Cu₂InAlS₄ (copper indium aluminum sulfide) [I-42m, no. 121], keeping the Cu₂GaAlS₄ lattice by HSE12s → calculated direct gap E_g,dir 2.348 eV
BeZnSn₂P₂As₂ [P1, no. 1] by HSE → calculated direct gap E_g,dir 1.539 eV
BeTe [F-43m] by HSE → calculated direct gap E_g,dir 4.487 eV; vs measured: smallest direct gap 4.1 eV (zinc blende, 300 K, optical reflection)
KTlS3 [Cmc21] by DFT-LDA → calculated direct gap E_g,dir 0.815 eV
Ga₄AlP₃As₂ [R3m, no. 160] by SCAN → calculated direct gap E_g,dir 1.441 eV
Na2AlI3 [Immm] by HSE → calculated direct gap E_g,dir 2.517 eV
lithium peroxide [P-6m2, no. 187] by HSE → calculated direct gap E_g,dir 4.319 eV; vs measured: LiO (P63/mmc): optical gap 3.0 eV (powder, 295 K, UV/Vis diffuse reflectance)
MgZn₄O₅ (magnesium zinc oxide) [C2/m, no. 12] by r²SCAN → calculated direct gap E_g,dir 2.413 eV; vs measured: Zn0.8Mg0.2O (alloy, Fm-3m): smallest direct gap 4.73 eV (film, abstract says band gap)
CdSiN2 [I-42d] by LAK → calculated direct gap E_g,dir 3.027 eV
MgZn₃O₄ (magnesium zinc oxide) [P-43m, no. 215], P = 2 GPa by HSE → calculated direct gap E_g,dir 2.952 eV; vs measured: MgZn3O4 (alloy, P63mc): band gap 3.83 eV (film, optical absorption)
LaTaN₂O [Ima2, no. 46] by HSE → calculated direct gap E_g,dir 2.228 eV; vs measured: LaTaN2O (alloy, Imma): band gap 2.0 eV (optical measurement)
ScZn₃InO₆ (scandium zinc indium oxide) [R3m, no. 160], keeping the ScZn₃GaO₆ lattice by HSE → calculated direct gap E_g,dir 2.152 eV
InAuI₂ (indium gold iodide) [C2/m, no. 12], uniaxial [100] strain of +1% by HSE → calculated direct gap E_g,dir 1.990 eV, strain-induced change in total energy 0.027 meV per atom, σ_uniaxial (tensile > 0) 0.026 GPa
ilmenite-type ZnSiO3 [R-3] by r2SCAN-L → calculated direct gap E_g,dir 4.334 eV
In₄GeSb₂Se [I-42m, no. 121] by CAM-B3LYP → calculated direct gap E_g,dir 2.278 eV
MgLuNO [P4/mmm, no. 123], keeping the MgScNO lattice by r2SCAN+rVV10 → calculated direct gap E_g,dir 0.678 eV
YSc3In2N6 [P3m1], +4.5% biaxial strain in the (10-10) plane, other dimensions held by HISS → calculated direct gap E_g,dir 2.472 eV, strain-induced change in total energy 71.57 meV per atom, direction-averaged in-plane stress σ_ip (positive for tension) 19.04 GPa
Sr₃SbBr₃ [Pm-3m, no. 221] by HSE → calculated direct gap E_g,dir 2.300 eV
germanium selenide [P3m1, no. 156] by r2SCANh → calculated direct gap E_g,dir 1.586 eV; vs measured: GeSe (orthorhombic layered, Pnma): smallest direct gap 1.21 eV (300 K, photoreflectance)
ZrTe₂S₆ [C2/m, no. 12] by PBE0+SOC → calculated direct gap E_g,dir 1.954 eV
AgAlS2 [R-3m] by r²SCAN → calculated direct gap E_g,dir 2.594 eV; vs measured: AgAlS2 (chalcopyrite, I-42d): band gap 3.13 eV
Hf-Ti-Fe-Al compound HfTi₂Fe₃Al₆ [Imm2, no. 44] by PBEsol0 → calculated direct gap E_g,dir 1.720 eV
bismuth oxyselenide [I4/mmm, no. 139], shear strain of +2.4% between the [100] and [001] directions by DFT-LDA → calculated direct gap E_g,dir 1.290 eV
Mg3ZnO4 [Pm-3m], +1% biaxial strain in the (001) plane by N12-SX → calculated direct gap E_g,dir 5.403 eV
wurtzite aluminum phosphide, ε_biax = -1.6% in the (0001) plane by HSE → calculated direct gap E_g,dir 3.541 eV; vs measured: unstrained AlP (F-43m): smallest direct gap 3.62 eV
Ga₄P₃As [Amm2, no. 38] by r²SCAN → calculated direct gap E_g,dir 1.709 eV
1T-hafnium disulfide [P-3m1, no. 164], ε_biax = +1% in the (0001) plane by HSE06+D3(BJ) → calculated direct gap E_g,dir 2.608 eV, strain-induced change in total energy 2.208 meV per atom, direction-averaged in-plane stress σ_ip (positive for tension) 1.811 GPa
TeO2 [Fdd2] by GGA-PBEsol (remark: doubtful: it relaxed to a cell whose proportions differ from the given one's by over 8%) → calculated direct gap E_g,dir 3.666 eV; vs measured: TeO2 (alpha-TeO2 (paratellurite), P41212): smallest direct gap 3.79 eV (powder, diffuse reflectance spectroscopy)
K₃RbMgAs₂ (potassium rubidium magnesium arsenide) [R3m, no. 160] by r²SCAN → calculated direct gap E_g,dir 0.858 eV
NaCuC2 [P4/mmm] by mBJ → calculated direct gap E_g,dir 1.817 eV
zinc peroxide [Pa-3, no. 205], ε_biax = +3% in the (001) plane by RS-DDH → calculated direct gap E_g,dir 5.359 eV
SrYScTe4 [P2/m] by QSGW → calculated direct gap E_g,dir 1.591 eV